Calculated properties

## ZrTi4O10 (P-3m1)
r²SCAN+D3(BJ) results
volume: 12.1 Å³ per atom

## Al3 Co4 Ge1 (Pmmm), -1% uniaxial deformation along [001]
PBEsol results
volume: 11.3 Å³ per atom

## F4 Nb3 O8 Sb1 (Pmm2)
PBEsol results
volume: 14.9 Å³ per atom

## Al4 Pd5 Y1 (P4/mmm), -1.5% uniaxial deformation along [100]
r2SCAN results
volume: 15.4 Å³ per atom

## Ga2Al2NAs3 (P-4m2), +2.25% biaxial strain in the (001) plane
GFN1-xTB (tight binding) results
volume: 20.1 Å³ per atom

## Cu4 Ga1 Zr1 (F-43m)
PBEsol results
volume: 13.5 Å³ per atom

## LiNiO2 (lithium nickel oxide) (C2/c)
PBEsol results
volume: 8.9 Å³ per atom

## C4 Ta3 V1 (Pm-3m)
PET-OMat-S (machine-learned potential) results
volume: 10.8 Å³ per atom

## Zr2NiSi (Pmmn)
r2SCAN results
volume: 17.4 Å³ per atom

## Mg5 Se3 Te3 Zn1 (P3m1), (11-20) biaxial strain, ε = -0.75%
PBEsol results
volume: 28.6 Å³ per atom

## LaCu (P63/mmc)
r2SCAN results
volume: 26.2 Å³ per atom

## Hf5TaVC3 (P3m1), at 1.5 GPa
r2SCAN results
volume: 15.9 Å³ per atom

## HoCo3Cu2 (P6/mmm)
BEEF-vdW results
volume: 14.5 Å³ per atom

## SiH4 (I-43m), -0.8% biaxial strain in the (111) plane
LDA results
volume: 10.4 Å³ per atom

## C2 Cr3 Mo1 Nb1 (Cm)
PBEsol results
volume: 10.5 Å³ per atom

## CuSe (R3m)
rSCAN results
volume: 20.1 Å³ per atom
measured: CuSe (P63/mmc): volume 19.31 Å³/atom (diffraction)

## K1 Li1 P1 Rb1 (P2_1/m)
PBEsol results
volume: 29.3 Å³ per atom

## Cs2 I6 Li1 Y1 (Fm-3m), +1% uniaxial deformation along [110]
B1WC results
volume: 41.2 Å³ per atom

## As2 Ga2 In1 P1 (P3m1), (0001) biaxial strain, ε = +3%
PET-OMAD-S (machine-learned potential) results
volume: 24.7 Å³ per atom

## Bi2 Ca1 Hg2 Na2 (R-3m)
r2SCAN results
volume: 30.0 Å³ per atom

## Hf1 Nb3 O8 (Pmmm)
MACE-MPA-0 (machine-learned potential) results
volume: 12.4 Å³ per atom

## Co3 Cu1 Ru3 (R3m)
PET-OMat-S (machine-learned potential) results
volume: 12.5 Å³ per atom

## Nb3 Se2 Te4 (P-6m2)
r²SCAN+rVV10 results
volume: 26.4 Å³ per atom

## C3 Hf2 O1 Ti2 (R-3m), at 15 GPa
r2SCAN results
volume: 10.7 Å³ per atom